First-principles data

| Formula | Space group | Case | expt. | Method | Remark | Result |
|---|---|---|---|---|---|---|
| Pb4SSe2Te | Fmmm, #69 | - | - | PBEsol | - | cell volume per atom 28.9 A^3/atom |
| tantalum hafnium chromium nitride Ta2Hf3CrN6 | C2/m, #12 | - | - | PBEsol | - | cell volume per atom 10.8 A^3/atom |
| As2S2Se | R-3m, #166 | +1.5% biaxial strain parallel to (0001) | - | SOGGA | - | effective mass of electrons 0.16 mₑ |
| C3Si7 | Cm, #8 | +0.8% biaxial strain parallel to (001) | - | PET-OMat-S (machine-learned potential) | - | cell volume per atom 13.9 A^3/atom |
| GeO7Sr3Ti | I4mm, #107 | in the unit cell of Sr3TiSnO7 | - | r²SCAN | - | effective mass of electrons 0.70 mₑ |
| InGeP | P3m1 | +1.5% biaxial strain in the (0001) plane | - | r2SCAN+D3(BJ) | - | cell volume per atom 25.1 A^3/atom |
| lithium lutetium nickel silicide LiLuNiSi | F-43m, #216 | - | - | r²SCAN | - | formation enthalpy -0.58 eV atom⁻¹ |
| Ni3Zn3Ga2 intermetallic | Pmmm, #47 | - | - | PBEsol+SOC | - | average DOS within approximately ±0.2 eV of the Fermi level 0.450 states/eV per atom |
| Ac2H4Se | R-3m, #166 | in the unit cell of Ac2SH4 | - | r²SCAN | - | elastic stiffness coefficient c33 138.7 GPa; elastic stiffness coefficient c44 30.89 GPa; isotropic Poisson ratio (VRH) 0.265; vL (polycrystal) 4.159 km s⁻¹; transverse sound velocity vt of the polycrystalline aggregate 2.351 km s⁻¹; Debye characteristic temperature from elastic data 305.0 K |
| cesium copper gold chloride Cs2CuAuCl6 | I4/mmm, #139 | - | - | GAM | doubtful | mean electronic dielectric constant ε∞ 8.691; directionally averaged long-wavelength refractive index 2.948 |
| BaAuZn2Pb intermetallic | I4mm, #107 | - | - | r2SCAN+rVV10 | - | average DOS within approximately ±0.2 eV of the Fermi level 0.386 states/eV per atom |
| AsBa2BiO6 | Fm-3m, #225 | - | - | LDA | - | cell volume per atom 14.2 A^3/atom |
| scandium indium sulfide Sc2InS | R-3m, #166 | uniaxial [1-100] strain of +3% | - | HSE06 | - | average DOS within approximately ±0.2 eV of the Fermi level 0.372 states/eV per atom; ⟨vF⟩ 4.853 10⁵ m/s; total energy per atom referenced to zero strain 5.972 meV/atom; uniaxial stress σ (positive in tension) 3.143 GPa |
| BrClGe | C2/m, #12 | under 4 GPa | - | rev-vdW-DF2 | - | effective mass of electrons 0.39 mₑ |
| Ag3PO4 | P-43n | -1.6% uniaxial strain along [001] | - | TASK | - | theoretical smallest direct gap 1.437 eV |
| elemental sulfur | P2_1/c, #14 | - | volume 26.50 Å³/atom (diffraction) | rev-vdW-DF2 | - | cell volume per atom 24.0 A^3/atom |
| copper aluminium ditelluride | P4_2/m, #84 | - | - | PET-OMat-S (machine-learned potential) | - | elastic stiffness coefficient c11 10.67 GPa; elastic stiffness coefficient c12 3.09 GPa; elastic stiffness coefficient c13 1.88 GPa; elastic stiffness coefficient c33 23.52 GPa; elastic stiffness coefficient c44 -1.15 GPa |
| europium gold germanide Eu2AuGe | Fm-3m, #225 | - | - | PBEsol | - | lattice constant a 7.287 Å; ρ 9.847 g/cm³; average nearest-neighbor distance ⟨dNN⟩ 3.155 Å; distance from europium to the closest atom in its first coordination shell 3.155 Å; longest Eu bond length in the first coordination shell 3.155 Å |
| orthorhombic potassium metaaluminate | - | +0.8% biaxial strain parallel to (001) | - | HLE16 | doubtful | directionally averaged hole effective mass (harmonic mean) 4.764 mₑ |
| Nb2Co3Al intermetallic | Cmmm, #65 | - | - | SOGGA | - | average DOS within approximately ±0.2 eV of the Fermi level 1.023 states/eV per atom |
| chalcopyrite BCuSe2 | I-42d, #122 | - | - | HSE06 | - | lattice constant a 5.322 Å; unit cell dimension c 9.578 Å; ρ 5.688 g/cm³; average nearest-neighbor distance ⟨dNN⟩ 2.160 Å; distance from selenium to the closest atom in its first coordination shell 2.078 Å; longest Se bond length in the first coordination shell 2.078 Å |
| AsGaIn4Sb4 | R3m, #160 | +1.5% strain along the [0001] axis, no transverse cell relaxation | - | PBEsol | - | average DOS within approximately ±0.2 eV of the Fermi level 0.079 states/eV per atom; total energy per atom referenced to zero strain 1.885 meV/atom; uniaxial stress σ (positive in tension) 1.260 GPa |
| cesium magnesium zinc arsenide CsMg2Zn2As3 | Pmmm, #47 | - | - | WC | doubtful: it includes the strain energy of another functional's geometry | formation enthalpy -0.50 eV atom⁻¹ |
| Co4RhNi intermetallic | P-6m2, #187 | - | - | LDA | - | cell volume per atom 10.7 A^3/atom |
| cesium zinc cobalt hydride CsZnCoH6 | P312, #149 | - | - | TASK | - | effective mass of electrons 0.84 mₑ |
| PS2ScSe2 | P1, #1 | - | - | HSE06 | - | theoretical bandgap 1.95 eV |
| Zr2Sn3S6Se4 | P3m1 | - | - | r2SCAN+D3(BJ) | - | theoretical bandgap 0.87 eV |
| Ni2AgAl3 intermetallic | P3m1, #156 | - | - | HSE03 | - | cell volume per atom 14.0 A^3/atom |
| Fe2WCSn | P4/mmm | +1% biaxial strain in the (001) plane | - | HISS | - | average DOS within approximately ±0.2 eV of the Fermi level 0.207 states/eV per atom; spin polarization P close to the Fermi level -67.43 %; largest on-site spin moment 2.583 μB |
| chromium nickel telluride Cr5NiTe8 | P2/m, #10 | -1.5% biaxial strain parallel to (001) | - | PBEsol+DMFT | - | long-time d-shell moment in the paramagnet (maximum over sites) 3.412 μB; largest instantaneous d-shell magnetic moment 3.639 μB |
| YHfPt2 intermetallic | P4/mmm, #123 | - | - | rev-vdW-DF2 | - | cell volume per atom 19.7 A^3/atom |
| MnCoPtAl intermetallic | F-43m, #216 | +1% biaxial strain in (110), no Poisson relaxation | - | PBEsol | - | orbital magnetic moment of the most magnetic element 0.028 μB; total energy per atom referenced to zero strain 3.587 meV/atom; avg. in-plane stress (+ = tension) 4.479 GPa |